Simulation summary

HSE06 gives BeF₂ (I4/mcm) a net spin moment of 0.0 μB per atom.
r2SCAN+rVV10 gives Y(OH)Se·H₂O (Pmm2) a net spin moment of 0.0 μB per atom.
r2SCAN gives Sr₃CaO₄ (Pm-3m) a net spin moment of 0.0 μB per atom.
r2SCAN gives BaCu₂ZrSe₄ (P2/c) a net spin moment of 0.0 μB per atom.
r2SCAN gives YbGe₂ (P6/mmm) a net spin moment of 0.0 μB per atom.
r2SCAN gives Sr2Ni3Te2O12 (C2) (remark: the magnetic order is undecided) a net spin moment of 0.2 μB per atom.
r2SCAN predicts that Co₂Pd₂Pt (I4/mmm) has a net spin moment of 1.0 μB per atom.
r2SCAN gives TaNiIr₂ (P4/mmm) a net spin moment of 0.0 μB per atom.
r2SCAN predicts that ScBeGe (P6₃/mmc) has a net spin moment of 0.0 μB per atom.
PBE predicts that Cs₂MnBr₆ (Fm-3m) has a net spin moment of 0.0 μB per atom.
HSEsol gives RbNbS₃ (P6₃mc) a net spin moment of 0.0 μB per atom.
HSE06+D3 predicts that CaBi₂S₄ (R-3m) has a net spin moment of 0.0 μB per atom.
r2SCAN predicts that Na₅InS₄ (P-42₁c) has a net spin moment of 0.0 μB per atom.
PBE gives tetragonal Mn₂RhSn a net spin moment of 0.2 μB per atom. When it is measured, the saturation moment per atom is 0.4925 μB (inverse tetragonal Heusler, 1.8 K, SQUID magnetometry).
r2SCAN gives UCuGa (P63/mmc) a net spin moment of 0.0 μB per atom.
r2SCAN predicts that orthorhombic CuFe₂S₃ has a net spin moment of 0.0 μB per atom.
r2SCAN predicts that Cd₃PI₃ (Pm) has a net spin moment of 0.0 μB per atom.
r2SCAN gives chalcopyrite ZnSiP₂ (I-42d) a net spin moment of 0.0 μB per atom.
r2SCAN predicts that Re2Ni3Si (P63/mmc) has a net spin moment of 0.0 μB per atom.
r2SCAN predicts that MgPdPtAg (F-43m) has a net spin moment of 0.0 μB per atom.
r2SCAN predicts that Fe₄Co₂NiIr (P4/mmm) has a net spin moment of 2.2 μB per atom.
r2SCAN predicts that Th₆MgZnC₂ (Fm-3m) has a net spin moment of 0.0 μB per atom.
r2SCAN+rVV10 predicts that CdGeP₂ chalcopyrite has a net spin moment of 0.0 μB per atom.
r2SCAN+U predicts that Mn₂TiO₅ (Cmcm) has a net spin moment of 0.0 μB per atom.
r2SCAN+U predicts that Ca₂TiTaO₆ (P2₁/m) has a net spin moment of 0.0 μB per atom.
PBE predicts that Na₃BiO₃ (P-1) has a net spin moment of 0.0 μB per atom.
r2SCAN gives K₂Si₂O₅ (Aea2) a net spin moment of 0.0 μB per atom.
r2SCAN+U+rVV10 gives Fe3O2Br5 (Pmn21) a net spin moment of 0.0 μB per atom.
r2SCAN+U predicts that CrO₂ (I-42d) has a net spin moment of 0.7 μB per atom. Measurements on CrO2 (P42/mnm) find a saturation moment per atom of 0.67 μB (approximate).
PBE gives Na₂Cr₂SiO₆ (C2) a net spin moment of 0.0 μB per atom.
r2SCAN+D4 gives (PBrCl₂)(POBr₃) (P-1) a net spin moment of 0.0 μB per atom.
r2SCAN gives Ca₂Pt₉B₅ (Cm) a net spin moment of 0.0 μB per atom.